| compound | symmetry | system | functional | remark | result | measured |
|---|---|---|---|---|---|---|
| O₂Ti(B) | - | (001) slab, film thickness 12.5 Å | r²SCAN+rVV10 | - | VBM depth below vacuum 7.26 eV | TiO2 (P42/mnm): ionisation energy 7.36 eV (single crystal, (001) face, photoelectron spectroscopy) |
| CoNiPt(001) surface | P2/m | film thickness 12.8 Å | DFT (PBE) | - | work function φ 5.01 eV | - |
| hcp Ru | P63/mmc | (10-10) surface, 14.1 Å film | DFT (PBE) | - | γ_surf 2.99 J/m2 | - |
| MnPSe3 | R-3 | sheet, 1 layer | r²SCAN+rVV10 | not the ground state | electron affinity 4.98 eV | - |
| S₂SeZr | - | 2D sheet | WC | - | calculated maximum bandgap in the neighbourhood of the Fermi energy 0.795 eV; calculated energy gap between occupied and unoccupied states 0.795 eV | - |
| In₃Sn(010) surface | Cm | film thickness 8.3 Å | DFT (PBEsol) | - | ⟨d_NN⟩ 2.854 Å; slab thickness between the outermost nuclei 5.652 Å; smallest interatomic separation 2.802 Å | - |
| ordered PbS₀.₅Se₀.₅ | R3̄m | - | PET-OMAD-S (machine-learned potential) | - | formation enthalpy -0.54 eV/atom | - |
| Ir₂P(111) surface | Fm3̄m | film thickness 12.9 Å | DFT (LDA) | - | DOS within ~0.2 eV of E_F 0.437 states/eV per atom | - |